Calculated properties

Co2Ni3Ag (P4/mmm) ((001) plane strained biaxially by -0.75%) was studied in HSE06, where its calculated energy gap equals 0.00 eV.
Within PET-MAD-S 1.6 (machine-learned potential), PbGeSi3 (R3m) is found to have a bulk modulus of 64 GPa.
Within r²SCAN, rubidium hydrosulfide (RbHS) (Cmcm) (at a pressure of 6 GPa) is found to have a min. optical phonon freq. at Γ (imag. as negative) of -154.9 cm-1, a mean electronic dielectric constant ε∞ of 3.301 and a static refractive index n(0) averaged over directions of 1.817.
Ta2CoAl3 (R-3m) was studied in HSE06, where its bulk modulus equals 188 GPa.
Within PBEsol, SrCa2SSe2 (Immm) is found to have an ω_max(Γ) of the simulation cell of 233.3 cm-1 and a ΔH_mix relative to Sr3SSe2 (Immm) and Ca3SSe2 (Immm) of 12.80 meV/atom.
NiAs-type aluminum arsenide was studied in optB88-vdW, where its mean atomic volume equals 19.2 Å3/atom. In the lab, AlAs (F-43m) shows a volume of 22.67 Å³/atom (diffraction).
Within TPSS, Co3Si (Pm-3m) ((111) plane strained biaxially by -0.75%) is found to have a density of states N(E) averaged over approximately EF ± 0.2 eV of 1.386 states/eV per atom, an average electron speed at the Fermi level of 1.681 10⁵ m/s, a spin polarization P close to the Fermi level of -65.35 % and a maximum spin magnetic moment on a single atom of 1.040 Bohr magnetons.
ZnSe (Fm-3m) (+1% biaxial strain in the (001) plane) was studied in PET-OMat-S (machine-learned potential) (remark: without LO-TO splitting), where its maximum zone-center phonon frequency (no LO-TO splitting) equals 39 cm-1. Experiment gives unstrained ZnSe (zinc blende, F-43m) a highest zone-centre phonon of 205 cm⁻¹ (powder, 300 K, Raman scattering).
Within HSE06, La6AsP2Sb3 (C2/m) is found to have a formation enthalpy of -1.64 eV atom⁻¹.
Within r²SCAN, HgBeC4N4S4 (I-4) is found to have a density of 2.708 g/cm³, a mean nearest-neighbor separation of 1.437 angstrom, a lattice parameter a of 10.62 angstrom and a mean bond length between the Be site and its 4 nearest neighbours of 1.683 angstrom.
MgCuAl (Imma) was studied in r2SCAN+D3(BJ)-ATM, where its density of states N(E) averaged over approximately EF ± 0.2 eV equals 0.205 states/eV per atom.
KNa2BP2 (I4/mmm) was studied in r2SCANh, where its calculated Eg^dir equals 2.643 eV.
Within r²SCAN, Ta2Nb2W4B3C (Cm) is found to have a density of 13.54 g/cm³, a mean nearest-neighbor separation of 2.167 angstrom, a lattice parameter a of 9.759 angstrom, a b-axis length of 6.232 angstrom, a c-axis length of 7.184 angstrom and a lattice angle β of the conventional cell of 131.8 °.
chalcopyrite zinc germanium arsenide (I-42d) ((001) plane strained biaxially by +3.6%) was studied in r²SCAN, where its min. optical phonon freq. at Γ (imag. as negative) equals 75.47 cm-1.
MgTiRhTl (F-43m) was studied in PBEsol, where its mean atomic volume equals 16.7 Å3/atom.
Within CHGNet 0.3.0 (machine-learned potential), CsCl-type ruthenium aluminide (-1.5% [111] uniaxial strain) is found to have a min. optical phonon freq. at Γ (imag. as negative) of 160.0 cm-1.
Within LDA, Ge2S3Se (Pm) ((100) plane strained biaxially by +2%) is found to have an E_strained − E_unstrained of 8.307 meV/atom and a mean in-plane stress σ∥ (positive = tensile) of 3.325 GPa.
TaMo5Rh2 (P-4m2) was studied in PBEsol, where its arithmetic mean of the Voigt and Reuss shear moduli equals 105.7 GPa, its isotropic Young's modulus in the Voigt–Reuss–Hill (VRH) scheme equals 280.9 GPa, its elastic modulus C11 equals 513.7 GPa, its elastic modulus C12 equals 163.0 GPa, its elastic modulus C13 equals 159.1 GPa and its elastic modulus C33 equals 477.7 GPa.
Within r2SCAN+D3(BJ)-ATM, Zn2Ge2P2SbAs (P1) ((001) plane strained biaxially by +1.6%) is found to have an E_strained − E_unstrained of 3.987 meV/atom and a mean in-plane stress σ∥ (positive = tensile) of 1.759 GPa.
Ba2CN2Cl2 (C2/m) was studied in r²SCAN, where its εs equals 7.4.
CdCuOS (P4/nmm) (-1.5% biaxial strain in the (100) plane) was studied in PBEsol+DMFT, where its largest local d moment surviving at long times in the paramagnet equals 0.719 Bohr magnetons and its maximum equal-time d-shell moment equals 0.881 Bohr magnetons.
BaMgAl3 (F222) was studied in optB88-vdW, where its calculated energy gap equals 0.00 eV.
Ti3WCN3 (P4/mmm) was studied in PBEsol, where its bulk modulus equals 323 GPa.
LuHfGe4 (Pm) was studied in SCAN+rVV10 (remark: doubtful: the cell isn't fully relaxed), where its density of states N(E) averaged over approximately EF ± 0.2 eV equals 0.266 states/eV per atom.